MACE-MPA-0 (machine-learned potential) run on Co3Cu4Fe3 in P3m1 (remark: without LO-TO splitting) finished: top optical phonon = 235 cm-1
MACE-MPA-0 (machine-learned potential) run on PbPdTi in F-43m (remark: without LO-TO splitting) finished: top optical phonon = 152 cm-1
r²SCAN run on O3TiV in Pm-3m (remark: not the ground state; without LO-TO splitting) finished: top optical phonon = 658 cm-1
MACE-MPA-0 (machine-learned potential) run on PbTe4Zn3 in Pm-3m (remark: without LO-TO splitting) finished: top optical phonon = 137 cm-1
SevenNet-l3i5+D3(BJ) (machine-learned potential) run on AlKO6Zr2 in Pmmm (remark: without LO-TO splitting) finished: top optical phonon = 895 cm-1
MACE-MPA-0 (machine-learned potential) run on DyHgPb in F-43m (remark: without LO-TO splitting) finished: top optical phonon = 101 cm-1
PET-OMat-S (machine-learned potential) run on Si3U in Pm-3m, (001) plane strained biaxially by +1.5% (remark: without LO-TO splitting) finished: top optical phonon = 330 cm-1
r²SCAN run on AgCl6RbSi in P312 (remark: without LO-TO splitting) finished: top optical phonon = 395 cm-1
rev-vdW-DF2 run on L12 Pt3Y (remark: without LO-TO splitting) finished: top optical phonon = 200 cm-1
MACE-MPA-0 (machine-learned potential) run on Ca3MgO16Te4 in C2 (remark: without LO-TO splitting) finished: top optical phonon = 749 cm-1
DFT-LDA run on Se3Si in P21/m (remark: without LO-TO splitting) finished: top optical phonon = 442 cm-1
HSE run on Mg2NiAg in Fm-3m (remark: without LO-TO splitting) finished: top optical phonon = 274 cm-1
GGA-PBEsol run on GeN2Zn in R3m (remark: without LO-TO splitting) finished: top optical phonon = 780 cm-1; vs lab value: GeN2Zn (Pna21): highest zone-centre phonon 785.9 cm⁻¹ (single crystal, polarized micro-Raman)
PET-OMat-S (machine-learned potential) run on Hf3Pb in Pm-3n (remark: without LO-TO splitting) finished: top optical phonon = 198 cm-1
r²SCAN run on cubic Cl3CsSn (remark: without LO-TO splitting) finished: top optical phonon = 75 cm-1
PET-OMat-S (machine-learned potential) run on Nb2CrFe3 in P63/mmc (remark: without LO-TO splitting) finished: top optical phonon = 323 cm-1
PET-OMat-S (machine-learned potential) run on BiTeTl in Pnma (remark: without LO-TO splitting) finished: top optical phonon = 141 cm-1
GGA-PBEsol run on BaAl2Zr2O8 in P-3 (remark: without LO-TO splitting) finished: top optical phonon = 952 cm-1
GGA-PBEsol run on Sb2SeTe2 in Immm (remark: without LO-TO splitting) finished: top optical phonon = 153 cm-1; vs lab value: Sb2SeTe2 (rhombohedral tetradymite-type, R-3m): highest zone-centre phonon 168 cm⁻¹ (300 K, polarised micro-Raman)
SevenNet-l3i5 (machine-learned potential) run on AlLiMg2Se4 in I-4 (remark: without LO-TO splitting) finished: top optical phonon = 361 cm-1
r²SCAN run on AmBrO, two-dimensional structure (remark: without LO-TO splitting) finished: top optical phonon = 452 cm-1
MACE-MPA-0+D3(BJ) (machine-learned potential) run on Ca2Ti2SnO8 in C2/m (remark: without LO-TO splitting) finished: top optical phonon = 652 cm-1
DFT-LDA run on GaMnOs6 in P-6m2 (remark: without LO-TO splitting) finished: top optical phonon = 258 cm-1
GGA-PBEsol run on GeSeZn in P3m1 (remark: without LO-TO splitting) finished: top optical phonon = 182 cm-1
MACE-MPA-0 (machine-learned potential) run on As2In5P2Sb in C2 (remark: without LO-TO splitting) finished: top optical phonon = 305 cm-1
GGA-PBEsol run on AgCd2AlSe4 in I-42m (remark: without LO-TO splitting) finished: top optical phonon = 342 cm-1
PET-MAD-S 1.6 (machine-learned potential) run on Al5As4InP2 in Cm (remark: without LO-TO splitting) finished: top optical phonon = 409 cm-1
MACE-MPA-0 (machine-learned potential) run on CoCu4Ti in F-43m (remark: without LO-TO splitting) finished: top optical phonon = 353 cm-1
PET-OMAD-S (machine-learned potential) run on PbZn4S2Te3 in Cm (remark: without LO-TO splitting) finished: top optical phonon = 327 cm-1
PET-MAD-S 1.6 (machine-learned potential) run on HfK2O6Po in Fm-3m (remark: without LO-TO splitting) finished: top optical phonon = 831 cm-1
GGA-PBEsol run on Co2PtV in P4/mmm (remark: without LO-TO splitting) finished: top optical phonon = 249 cm-1
PET-OMAD-S (machine-learned potential) run on LuN2V in P63/mmc (remark: without LO-TO splitting) finished: top optical phonon = 717 cm-1